Computed values

Compound	Symmetry	Case	Functional	Remark	Calculated smallest direct gap [eV]	experimental value
monoclinic Ga2Ti2O7 (010) surface	#14	9.8 Å thick film	HSEsol	-	4.329	-
rock-salt potassium bromide (001) surface	#225	13.1 Å thick film	evGW0@PBEsol	doubtful	7.598	bulk KBr (rock salt, Fm-3m): band gap 7.4 eV (mostly low-temperature values)
AsP5	Cm	sheet, 2 layers	DFT-LDA	-	0.509	-
tetragonal Li4UO5 (110) surface	#87	4.7 Å thick film	r²SCAN+SOC	-	2.175	-
rhombohedral In3Ga2As4Sb (11-20) surface	#160	4.2 Å thick film	MS0	-	1.751	-
rhombohedral InBiTe2 (11-20) surface	#166	4.5 Å thick film	HSE06 hybrid DFT	-	1.111	-
Cu2SnBr6	R-3	sheet, 2 layers	HSE06+D3	-	1.710	-
trigonal CaAlSiH (11-20) surface	#156	8.2 Å thick film	HSE06 hybrid DFT	-	1.369	-
orthorhombic RbSb (001) surface	#19	12.7 Å thick film	HSE06 hybrid DFT	-	1.328	bulk RbSb (P212121): band gap 0.88 eV
orthorhombic NaCdAs (001) surface	#62	4.0 Å thick film	HSE06 hybrid DFT	-	1.196	-
monoclinic MgTl2Cl4 (100) surface	#12	11.6 Å thick film	vdW-DF-C09	-	3.647	-
Tl2PtCl6	Fm-3m	(111) surface, 11.2 Å film	HSE12s	-	3.265	-
triclinic ZnTiO3 (zinc metatitanate)	#2	-	HSE06 hybrid DFT	-	5.129	ZnTiO3 (R-3): band gap 3.06 eV
monoclinic Sr2GaSbP (010) surface	#11	4.4 Å thick film	HSE12	-	0.368	-
trigonal LiYCu2P2 (10-10) surface	#164	3.4 Å thick film	HISS	doubtful	0.741	-
monoclinic KAuS3 (001) surface	#15	13.8 Å thick film	HISS	-	3.589	-
tetragonal Mg2AgAlS4 (100) surface	#121	11.3 Å thick film	PBEsol+D3(BJ)	-	1.685	-
CdZn4S5	Imm2	-	HSE06 hybrid DFT	-	2.896	CdZn4S5 (alloy, F-43m): band gap 3.25 eV (film, 190 nm, optical absorption)
orthorhombic SnGe2 (100) surface	#74	8.4 Å thick hydrogen-passivated film	DFT (PBEsol)	-	0.880	-
rhombohedral KTlO2 (11-20) surface	#166	8.6 Å thick film	HISS	-	3.285	-
monoclinic Cd3Hg2S2Te3 (010) surface	#8	6.6 Å thick film	r2SCAN meta-GGA	-	1.573	-
GaAlN2	Pca21	(100) surface, 5.4 Å film	DFT-LDA	-	2.423	-
CaAuSb	P63mc	(10-10) surface, 4.0 Å film	DFT (PBEsol)	doubtful: the gap is so narrow that the bands may be crossed or inverted	0.494	-
monoclinic ScBiO3 (001) surface	#14	15.0 Å thick film	HSE06 hybrid DFT	-	4.122	-
Ca2WO5	C2	(001) surface, 5.4 Å film	HSEsol	-	5.162	-
orthorhombic InAlAsSb (110) surface	#31	3.7 Å thick film	HSE06 hybrid DFT	-	2.395	-
triclinic Pb2AuI7 (100) surface	#2	17.3 Å thick film	PBEsol+D3(BJ)	-	0.896	-
ZnB2C8N8	P-3m1	sheet, 2 layers	rev-vdW-DF2	-	4.751	-
monoclinic In3Ga2PAs4 (010) surface	#8	6.2 Å thick film	r²SCAN+rVV10	-	1.065	-
monoclinic TlHClBr (010) surface	#8	10.0 Å thick film	optB88-vdW	-	3.742	-
NaIO3	Pnma	(100) surface, 9.6 Å film	HSEsol	-	5.056	-
BaS3	Aea2	-	DFT-LDA	-	0.937	BaS3 (P-421m): optical gap 2.6 eV (give or take 0.1, at room temperature, from a Tauc plot of transmittance, on a polycrystalline film)